We ran PET-MAD-S 1.6 (machine-learned potential) on orthorhombic ZnCdMgO3 in Imm2, orthorhombic and found that its GH is 30.40 GPa, its Hill-averaged Young's modulus is 84.31 GPa, its Poisson's ratio (Voigt–Reuss–Hill average) is 0.387, its polycrystalline longitudinal elastic wave velocity vl is 5.590 km s⁻¹, its isotropic aggregate VS is 2.403 km s⁻¹ and its Debye characteristic temperature from elastic data is 342.5 K.

We ran r2SCAN on tetragonal Pb2ZrBaO6 in P4mm, tetragonal and found that its E_form is -2.28 eV per atom.

When rhombohedral HfBi2CdO6 in R3, rhombohedral is calculated with r2SCAN, the lowest optical-branch frequency at the BZ center (negative for an imaginary mode) is 73.68 cm⁻¹, the relative permittivity εr (electronic contribution, averaged over directions) is 5.320, the directionally averaged long-wavelength refractive index is 2.307 and the birefringence Δn (ne − no) is -0.091.

When orthorhombic Hf3TiB4 in Pmm2, orthorhombic is calculated with HSE06 (remark: without LO-TO splitting), the maximum zone-center phonon frequency (no LO-TO splitting) is 678 cm⁻¹.

We ran r2SCAN+D3(BJ) on MgCu2InGaS5 in Cm and found that its volume per atom is 20.1 Å³/atom.

When cubic Pt2Si (diplatinum silicide) in Fm-3m, cubic is calculated with HSE06, the average DOS within approximately ±0.2 eV of the Fermi level is 0.466 states/eV per atom and the Fermi-surface average of vF is 6.503 10⁵ m/s.

In the lab, unstrained BaZrO3 (Pm-3m) shows a density of 6.26 g/cm³ (pycnometry). When tetragonal BaZrO3 (barium zirconium oxide) in I4/mcm, tetragonal (+3% biaxial strain in the (001) plane) is calculated with PBEsol, the cell length a is 6.074 Å, the length of lattice vector c is 8.254 Å, the mass density is 6.032 g/cm^3, the average nearest-neighbor distance is 2.277 Å, the shortest Zr–neighbor distance in the first coordination shell is 2.063 Å and the maximum first-shell Zr–neighbour separation r_max is 2.148 Å.

We ran PET-MAD-S 1.6 (machine-learned potential) on Ta2WB2 in P4/mbm and found that its GH is 182.3 GPa, its Hill-averaged Young's modulus is 430.2 GPa, its elastic stiffness coefficient c11 is 478.7 GPa, its elastic stiffness coefficient c12 is 90.16 GPa, its elastic stiffness coefficient c13 is 111.8 GPa and its elastic stiffness coefficient c33 is 433.1 GPa.

When monoclinic C2F6S in P21/m, monoclinic is calculated with rVV10 (remark: without LO-TO splitting), the maximum zone-center phonon frequency (no LO-TO splitting) is 1728 cm⁻¹.

We ran OFR2 on tetragonal RuBaAs in P4/nmm, tetragonal and found that its average DOS within approximately ±0.2 eV of the Fermi level is 0.674 states/eV per atom.

We ran M05-2X on monoclinic InCdLiSe3 in Cm, monoclinic (-1.2% biaxial strain in the (001) plane) and found that its theoretical Eg is 4.36 eV.

We ran Stillinger-Weber (force field) on trigonal Cd8S5Te3 in P3m1, trigonal and found that its elastic stiffness coefficient c44 is 27.29 GPa, its Poisson's ratio (Voigt–Reuss–Hill average) is 0.267, its polycrystalline longitudinal elastic wave velocity vl is 4.093 km s⁻¹, its isotropic aggregate VS is 2.309 km s⁻¹ and its Debye characteristic temperature from elastic data is 252.0 K.

We ran HSE12s on tetragonal AgCd2Fe in P4/mmm, tetragonal (+3% biaxial strain in the (001) plane, other dimensions held) (remark: doubtful) and found that its lowest optical-branch frequency at the BZ center (negative for an imaginary mode) is 63.66 cm⁻¹.

We ran PET-OMAD-S (machine-learned potential) on trigonal ZnCd3S3Te in P3m1, trigonal and found that its E_form is -0.54 eV per atom.

We ran HSE06 on cubic Ru2HfGe in Fm-3m, cubic and found that its theoretical Eg is 0.53 eV.

As measured, Zr2Si (I4/mcm) has a volume of 19.39 Å³/atom (diffraction). When tetragonal Zr2Si (dizirconium silicide) in I4/mcm, tetragonal is calculated with r2SCAN, the volume per atom is 19.4 Å³/atom.

When monoclinic Pb2SiGe3 in Cm, monoclinic is calculated with r2SCAN, the cell length a is 14.11 Å, the b is 4.276 Å, the length of lattice vector c is 6.111 Å, the mass density is 6.574 g/cm^3, the average nearest-neighbor distance is 2.511 Å and the interaxial angle β in the conventional cell is 115.2 degrees.

When NaN3 in I4/mcm is calculated with LDA (remark: without LO-TO splitting), the maximum zone-center phonon frequency (no LO-TO splitting) is 2129 cm⁻¹.

We ran SevenNet-0 (machine-learned potential) on cubic CaO2 (calcium dioxide) in Pa-3, cubic and found that its lowest optical-branch frequency at the BZ center (negative for an imaginary mode) is 103.1 cm⁻¹.

We ran r2SCAN on NiAs-type titanium monoarsenide in P63/mmc, hexagonal (at 2 GPa) and found that its average DOS within approximately ±0.2 eV of the Fermi level is 0.742 states/eV per atom, its Fermi-surface average of vF is 3.201 10⁵ m/s, its Drude plasma energy ħω_p averaged over directions is 3.533 eV, its intraband plasma frequency ωp (E ∥ ab) is 3.019 eV, its Drude plasma energy ħω_p along the c axis is 4.383 eV and its product of resistivity and electron mean free path, averaged over directions is 13.31 10⁻¹⁶ Ω m².

We ran HSE06 on monoclinic Al3GaN2As2 in Cm, monoclinic (remark: doubtful) and found that its theoretical Eg is 0.31 eV.

When Hf2GeSiO8 in C2/m is calculated with AM05, the electron band mass is 0.42 m₀.

When tetragonal MnFr2I2Cl4 in I4/mmm, tetragonal (+0.5% biaxial strain in the (001) plane) is calculated with PBEsol, the volume per atom is 32.5 Å³/atom.

When orthorhombic Rb3ClBr2 in Immm, orthorhombic is calculated with r2SCAN+D3(BJ)-ATM, the static k value is 4.7.

We ran r2SCAN on In2Ga3P4Sb in R3m (+1.6% biaxial strain in the (0001) plane) and found that its εzz (z normal to the (0001) plane) is -0.763 %.

When trigonal AlGa4BAs6 in P3m1, trigonal is calculated with PET-MAD-S 1.6 (machine-learned potential), the GH is 45.58 GPa, the Hill-averaged Young's modulus is 112.8 GPa, the elastic stiffness coefficient c11 is 134.2 GPa, the elastic stiffness coefficient c12 is 41.01 GPa, the elastic stiffness coefficient c13 is 33.67 GPa and the elastic stiffness coefficient c33 is 159.2 GPa.

When rhombohedral TiMoCN in R3m, rhombohedral (at 7.5 GPa) is calculated with r2SCAN, the cell length a is 3.008 Å, the length of lattice vector c is 14.96 Å, the mass density is 7.218 g/cm^3, the average nearest-neighbor distance is 2.105 Å and the mean Mo-site bond distance (CN = 6) is 2.168 Å.

When AlB3N3As in R3m is calculated with MS-PBEl, the average DOS within approximately ±0.2 eV of the Fermi level is 0.105 states/eV per atom.

We ran PBEsol on DyV2O6 in P-31m and found that its E_form is -2.73 eV per atom.

When monoclinic Pt3S4Te2 in C2/m, monoclinic is calculated with MS-B86bl, the theoretical Eg is 0.20 eV.

When hcp Ag in P63/mmc (+1.5% shear strain between [11-20] and [0001]) is calculated with EAM (force field), the strain energy is 0.358 meV per atom and the tangential stress is 0.440 GPa.

We ran r2SCAN+rVV10 on trigonal Pd9AlMn2 in P-3m1, trigonal and found that its volume per atom is 14.5 Å³/atom.